| Formula | Symmetry | System | Theory | Remark | Result | experiment |
|---|---|---|---|---|---|---|
| PbMgSnTe3 | Imm2 | - | PBEsol | - | formation energy -0.5 eV per atom | - |
| LiAuF4 | I4/mcm | - | HSE06 | - | minimum optical phonon frequency ω_min at the Γ point (imaginary modes negative) -155.8 cm-1 | - |
| TaRu2In | Fm-3m | - | HSE12s | doubtful | theoretical electronic band gap 0.5 eV | - |
| Li3LaAs2 | P-3m1 | - | PBEsol | - | theoretical smallest direct gap 0.764 eV | - |
| Be4Se3O | P-43m | - | PBEsol | - | ε_s 10 | - |
| SrPbC4N4S4 | C2 | on the lattice of BaPbC4N4S4 | DD-r²SCANH | - | theoretical smallest direct gap 5.163 eV | - |
| YCuSn | P6_3mc | in the unit cell of ZrCuSn | PBEsol | without LO-TO splitting | maximum zone-center phonon frequency (no LO-TO splitting) 239 cm-1 | - |
| RbLaF4 | P4/mmm | - | PBEsol | - | directionally averaged long-wavelength refractive index 1.542; optical birefringence (extraordinary minus ordinary) -0.042 | - |
| ZrMoS3Te | P3m1 | - | HSE06+D3(BJ) | - | K_0 64 GPa | - |
| NaLi4NBr2 | R-3m | - | HSE06 | - | theoretical electronic band gap 2.5 eV | - |
| Cr2Co | Fd-3m | - | r2SCAN | - | atomic volume 11 Å³/atom | - |
| stannite Cu2HgGeS4 | I-42m | - | HSE12s | - | atomic volume 20 Å³/atom | volume = 19.84 Å³/atom (diffraction) |
| Cu3VSe3Te | R3m | - | r2SCAN | - | theoretical electronic band gap 0.8 eV | - |
| hexagonal Sb2Te | P-3m1 | biaxially strained by +1.5% in the (10-10) plane, cell otherwise fixed | rVV10 | without LO-TO splitting | maximum zone-center phonon frequency (no LO-TO splitting) 160 cm-1 | Sb2Te (P-3m1): highest zone-centre phonon = 162 cm⁻¹ (film, Raman at room temperature) |
| rutile VO2 | P4_2/mnm | under an applied pressure of 10 GPa | r2SCAN | - | (V − V_0)/V_0 -3.632 % | - |
| NaLi2BiI6 | R3 | biaxially strained by +3% in the (0001) plane, cell otherwise fixed | PBEsol | - | minimum optical phonon frequency ω_min at the Γ point (imaginary modes negative) 35.03 cm-1; mean high-frequency relative permittivity 4.946; directionally averaged long-wavelength refractive index 2.224; optical birefringence (extraordinary minus ordinary) -0.021 | - |